HfTiMoSi6 in #3, neutral point defect Mo_Hf, cell size N_atoms = 36
functional: HSE12s
density of states within about 0.4 eV of the Fermi energy: 0.235 states/eV per atom

NaSbS2 in C2/m
functional: HSE06
V/N: 22.7 Å3/atom
measured: NaSbS2 (P-1): volume = 23.95 Å³/atom (diffraction)

(10-10) Mg2Lu Laves phase surface, 5.1 Å thick film
functional: r2SCAN
calculated band gap: 0.00 eV

FrZnAs in P63/mmc, neutral Li interstitial, 24-atom cell, from the pure elements
functional: optB88-vdW
remark: doubtful: it includes the strain energy of another functional's geometry
energy of formation: 1.20 eV

(1 0 0) Mg2CdZn2Se5 surface in #119, 8.2 Å thick film
functional: HSE06
specific surface energy: 0.39 J m⁻²

Au9Cu2Ag in #65
functional: PBEsol
density: 17.28 g cm⁻³
mean nearest-neighbour (NN) spacing: 2.753 Å
unit cell dimension a: 3.974 Å
lattice parameter b: 12.18 Å
c lattice constant: 7.975 Å
average bond length from Cu to its 12 closest atoms: 2.769 Å

Ti5FeN6 in C2/m
functional: r2SCAN
remark: not the ground state
enthalpy of formation: -1.64 eV per atom

(0 0 1) NdSF surface in #129, 6.8 Å thick film
functional: HISS
calculated band gap: 3.05 eV
measured: bulk NdSF (tetragonal, PbFCl type, P4/nmm): optical gap = 2.6 eV (diffuse reflectance)

CoAgAl3 in P3m1
functional: HSE06
density of states within about 0.4 eV of the Fermi energy: 0.220 states/eV per atom

(1 0 0) Ga3Al2As2Sb3 surface in #119, 4.2 Å thick film
functional: r2SCAN
remark: doubtful: the cells may differ in a second way, such as a distortion that only some of them made, so their differences needn't come from the stated change
specific surface energy: 0.52 J m⁻²

Al2Se2Te in I41md
functional: SCAN
calculated maximum gap around the Fermi energy: 2.922 eV
calculated E_gap (HOMO-LUMO): 2.922 eV

Cs3Rb2CuSb2 in #166
functional: HSE06
enthalpy of formation: -0.43 eV per atom